Computed values

formula	space group	measured	method	result
cubic perovskite TlNiF3	-	a = 4.11 Å (cubic perovskite, metastable high-pressure phase)	DFT (PBE)	crystallographic density Dx 7.488 g/cc; average nearest-neighbor distance 2.242 Å; unit cell dimension a 4.140 Å; average Tl-site bond length (12 nearest neighbors) 2.928 Å
monoclinic PdVGeSi	Pm	-	DFT (PBEsol)	crystallographic density Dx 7.365 g/cc; average nearest-neighbor distance 2.469 Å; unit cell dimension a 5.834 Å; b lattice parameter 3.063 Å; c 6.517 Å; interaxial angle β in the conventional cell 91.94 degrees
monoclinic YInGaP3	C2/m	-	DFT (PBEsol)	crystallographic density Dx 5.090 g/cc; average nearest-neighbor distance 2.635 Å; unit cell dimension a 16.66 Å; b lattice parameter 3.891 Å; c 7.589 Å; interaxial angle β in the conventional cell 103.7 degrees
cubic K2WO4 (dipotassium tungstate)	Fd-3m	K2WO4 (monoclinic, C2/m): density 4.208 g/cm³	DFT (PBE)	crystallographic density Dx 4.228 g/cc; average nearest-neighbor distance 2.073 Å; unit cell dimension a 10.08 Å; average K-site bond length (6 nearest neighbors) 2.760 Å
trigonal TlGaSSe	P3m1	-	PBE+D3(BJ)	crystallographic density Dx 6.253 g/cc; average nearest-neighbor distance 2.541 Å; unit cell dimension a 3.858 Å; c 15.87 Å; average Tl-site bond length (4 nearest neighbors) 2.634 Å
tetragonal HfSnSiGeO8	I-4m2	-	DFT-LDA	crystallographic density Dx 6.697 g/cc; average nearest-neighbor distance 1.751 Å; unit cell dimension a 6.514 Å; c 6.146 Å; average Sn-site bond length (8 nearest neighbors) 2.187 Å
Na3VO4	I-42m	Na3VO4 (cubic): density 2.722 g/cm³	r2SCAN meta-GGA	crystallographic density Dx 2.593 g/cc; average nearest-neighbor distance 1.933 Å; unit cell dimension a 4.987 Å; c 9.469 Å; average Na-site bond length (4 nearest neighbors) 2.292 Å
hexagonal MoB2 (molybdenum diboride)	P63/mmc	MoB2 (AlB2 type, P6/mmm): density 7.78 g/cm³ (X-ray density)	DFT (PBE)	crystallographic density Dx 7.091 g/cc; average nearest-neighbor distance 1.938 Å; unit cell dimension a 3.018 Å; c 13.96 Å; average Mo-site bond length (10 nearest neighbors) 2.343 Å
monoclinic In2Ga2N3Sb	Pm	-	DFT (PBE)	crystallographic density Dx 6.409 g/cc; average nearest-neighbor distance 2.055 Å; unit cell dimension a 5.477 Å; b lattice parameter 3.312 Å; c 8.031 Å; interaxial angle β in the conventional cell 108.6 degrees
cubic rubidium lead triiodide	Pm-3m	-	DFT (PBE)	crystallographic density Dx 4.292 g/cc; average nearest-neighbor distance 3.458 Å; unit cell dimension a 6.387 Å; average Rb-site bond length (12 nearest neighbors) 4.516 Å
hexagonal MoReSe4	P-6m2	-	PBE+D3(BJ)	crystallographic density Dx 8.492 g/cc; average nearest-neighbor distance 2.527 Å; unit cell dimension a 3.272 Å; c 12.61 Å; average Mo-site bond length (6 nearest neighbors) 2.529 Å
tetragonal Ti2CS2	I4/mmm	-	PBE+D3(BJ)	crystallographic density Dx 3.444 g/cc; average nearest-neighbor distance 2.227 Å; unit cell dimension a 4.048 Å; c 10.11 Å; average Ti-site bond length (2 nearest neighbors) 2.024 Å
rock salt hafnium mononitride	-	density 13.94 g/cm³ (fcc), a = 4.527 Å (powder X-ray diffraction)	DFT (PBE)	crystallographic density Dx 13.71 g/cc; unit cell dimension a 4.535 Å
tetragonal Sr2HfSnO6	I4/m	-	DFT (PBEsol)	crystallographic density Dx 7.072 g/cc; average nearest-neighbor distance 2.164 Å; unit cell dimension a 5.698 Å; c 8.221 Å; average Sr-site bond length (12 nearest neighbors) 2.879 Å
Sr2ZrTiO6	P4/mmm	-	DFT (PBE)	crystallographic density Dx 5.063 g/cc; average nearest-neighbor distance 2.157 Å; unit cell dimension a 4.079 Å; c 8.089 Å; average Zr-site bond length (6 nearest neighbors) 2.065 Å
hexagonal ScNbSe4	P-6m2	-	PBE+D3(BJ)	crystallographic density Dx 5.641 g/cc; average nearest-neighbor distance 2.647 Å; unit cell dimension a 3.462 Å; c 12.87 Å; average Se-site bond length (3 nearest neighbors) 2.647 Å
Cd2SeTe	P-4m2	-	DFT (PBE)	crystallographic density Dx 5.445 g/cc; average nearest-neighbor distance 2.745 Å; unit cell dimension a 4.535 Å; c 6.396 Å; average Cd-site bond length (4 nearest neighbors) 2.776 Å
rhombohedral Pb7S6Se	R3m	-	DFT (PBE)	crystallographic density Dx 5.696 g/cc; average nearest-neighbor distance 2.793 Å; unit cell dimension a 4.215 Å; c 97.86 Å; average Pb-site bond length (4 nearest neighbors) 2.917 Å
YInN2	P3m1	-	DFT (PBEsol)	crystallographic density Dx 7.176 g/cc; average nearest-neighbor distance 2.371 Å; unit cell dimension a 3.394 Å; c 16.12 Å; average In-site bond length (6 nearest neighbors) 2.366 Å
rhombohedral Ga3AlN3As	R3m	-	DFT (PBEsol)	crystallographic density Dx 5.459 g/cc; average nearest-neighbor distance 2.006 Å; unit cell dimension a 3.291 Å; c 34.36 Å; average N-site bond length (4 nearest neighbors) 1.979 Å
4H-silicon	-	a = 3.84, c = 12.59 Å (4H, single crystal, X-ray diffraction); Si (cubic, Fd-3m): density 2.33 g/cm³ (298 K)	r2SCAN meta-GGA	crystallographic density Dx 2.320 g/cc; average nearest-neighbor distance 2.352 Å; unit cell dimension a 3.838 Å; c 12.61 Å; average Si-site bond length (4 nearest neighbors) 2.355 Å
K2NiF4-type Ba2ZrO4	-	a = 4.205, c = 13.587 Å (diffraction)	DFT (PBE)	crystallographic density Dx 5.861 g/cc; average nearest-neighbor distance 2.280 Å; unit cell dimension a 4.229 Å; c 13.62 Å; average distance from the O site to its first coordination shell 2.120 Å
CuAu-ordered GaP0.5As0.5	-	-	DFT (PBE)	crystallographic density Dx 4.580 g/cc; average nearest-neighbor distance 2.421 Å; unit cell dimension a 3.976 Å; c 5.626 Å; average Ga-site bond length (4 nearest neighbors) 2.436 Å
monoclinic La2LuAlO6	Cm	-	DFT (PBE)	crystallographic density Dx 6.465 g/cc; average nearest-neighbor distance 2.080 Å; unit cell dimension a 12.76 Å; b lattice parameter 3.753 Å; c 6.295 Å; interaxial angle β in the conventional cell 101.1 degrees
trigonal MnTiAsBi	P3m1	-	DFT (PBE)	crystallographic density Dx 8.027 g/cc; average nearest-neighbor distance 2.633 Å; unit cell dimension a 3.759 Å; c 6.539 Å; average Bi-site bond length (6 nearest neighbors) 2.862 Å
tetragonal SrPbF4	P4/nmm	-	PBE+D3(BJ)	crystallographic density Dx 6.171 g/cc; average nearest-neighbor distance 2.350 Å; unit cell dimension a 4.524 Å; c 9.751 Å; average Sr-site bond length (4 nearest neighbors) 2.506 Å
tetragonal Sr4As2O	I4/mmm	a = 4.831 Å	r2SCAN meta-GGA	crystallographic density Dx 4.442 g/cc; average nearest-neighbor distance 2.743 Å; unit cell dimension a 4.857 Å; c 16.36 Å; average As-site bond length (9 nearest neighbors) 3.361 Å
tetragonal Sr2NbTiO6	P4/mmm	-	DFT-LDA	crystallographic density Dx 5.636 g/cc; average nearest-neighbor distance 2.105 Å; unit cell dimension a 3.932 Å; c 7.852 Å; average Nb-site bond length (6 nearest neighbors) 1.970 Å
Sn3C2	R3m	-	rev-vdW-DF2	crystallographic density Dx 6.392 g/cc; average nearest-neighbor distance 2.192 Å; unit cell dimension a 3.509 Å; c 55.56 Å; average distance from the Sn site to its first coordination shell 2.309 Å
InGaAlP3	Cm	-	DFT (PBEsol)	crystallographic density Dx 3.858 g/cc; average nearest-neighbor distance 2.386 Å; unit cell dimension a 13.11 Å; b lattice parameter 3.948 Å; c 5.599 Å; interaxial angle β in the conventional cell 115.3 degrees
orthorhombic Nb2O5 (niobium(V) oxide)	Pbam	Nb2O5 (monoclinic): density 4.6 g/cm³	r2SCAN meta-GGA	crystallographic density Dx 3.667 g/cc; average nearest-neighbor distance 1.847 Å; unit cell dimension a 5.490 Å; b lattice parameter 12.37 Å; c 3.546 Å; shortest interatomic distance involving Nb 1.793 Å
In3GaN4	P63mc	-	DFT (PBE)	crystallographic density Dx 6.582 g/cc; average nearest-neighbor distance 2.047 Å; unit cell dimension a 6.966 Å; c 5.645 Å; shortest interatomic distance involving Ga 1.967 Å